DFT results

cristobalite-type germania (space group #92), phosphorus on the germanium site, site fraction 1/8 / SCAN+rVV10 / calculated widest gap near the Fermi level: 3.802 eV / calculated gap between filled and empty levels: 0.000 eV; vs measured: undoped GeO2 (rutile, P42/mnm): band gap = 4.6 eV (single crystal, spectroscopic ellipsometry)
La6In2Sb, (10-10) film, roughly 8 angstroms thick, using the ordered phase's crystallographic axes, outermost indium atoms replaced by aluminum / vdW-DF3-opt2 / density of states within about 0.2 eV of the Fermi level: 1.581 states/eV per atom
WMoGe2Si2 (space group #123), (1 1 0) surface, 4.6 Å thin film / r²SCAN+SOC / density of states within about 0.2 eV of the Fermi level: 0.756 states/eV per atom
Mg2Cd3Se2Te3 (space group #8), (0 1 0) surface, 4.5 Å thin film / r²SCAN / ionization energy: 6.0 eV
Ba2In5Ga3 (space group #21), zinc on the indium site (site 2 of 4), site fraction 1/15 / HSE06 / substitution energy: 0.1 eV
Pt18Ge11As (space group Amm2) / r²SCAN / lattice constant a: 7.552 Å / lattice constant b: 10.56 Å / lattice constant c: 12.24 Å
Rb2CaAgF6 (space group #123), neutral fluorine vacancy (next to 2 Ca), cell size N_atoms = 30 / LDA / density of states within about 0.4 eV of the Fermi level: 0.178 states/eV per atom
Zn2Si3O8 (space group #12), gallium on the zinc site, site fraction 1/6 / HSE06 / lattice constant a: 12.46 Å / lattice constant b: 2.744 Å / lattice constant c: 9.138 Å / mean distance from the doped site to its 4 nearest neighbours: 2.016 Å / change in volume per atom: 1.292 %
AuCu2Zn (space group #119), (1 0 0) surface, 9.4 Å thin film / HSEsol (remark: doubtful: it includes the strain energy of another functional's geometry) / surface energy: 1.4 J/m2
Ga2BAs3 (space group I-4m2), (100) surface, 3.8 Å film / r²SCAN+D3(BJ) / ionization energy: 5.0 eV
Hf2IrRhAs2 (space group #115) / optB88-vdW / energy of mixing from HfRhAs and HfIrAs in the F-43m structure: 0.203 meV/atom
Hf5MnSb2 (space group #140) / PBEsol / density of states within about 0.4 eV of the Fermi level: 0.879 states/eV per atom / spin polarisation near the Fermi level: 7.52 % / largest spin moment on one atom: 0.987 μB
Cd6SnO8 (space group Fm-3m) / PBEsol / formation energy: -1.2 eV/atom
cubic Laves phase lanthanum dialuminide (space group #227), cadmium on the aluminum site, site fraction 1/32 / r²SCAN-L / density of states within about 0.4 eV of the Fermi level: 0.552 states/eV per atom
BaMgO2 (space group P4/nmm), (100) surface, 7.8 Å film / HSE06 / electron affinity: 1.0 eV
CaAgRhH6 (space group #216), neutral hydrogen vacancy, relative to the pure elements, supercell of 72 atoms / PET-OMat-S (machine-learned potential) / formation energy: 0.7 eV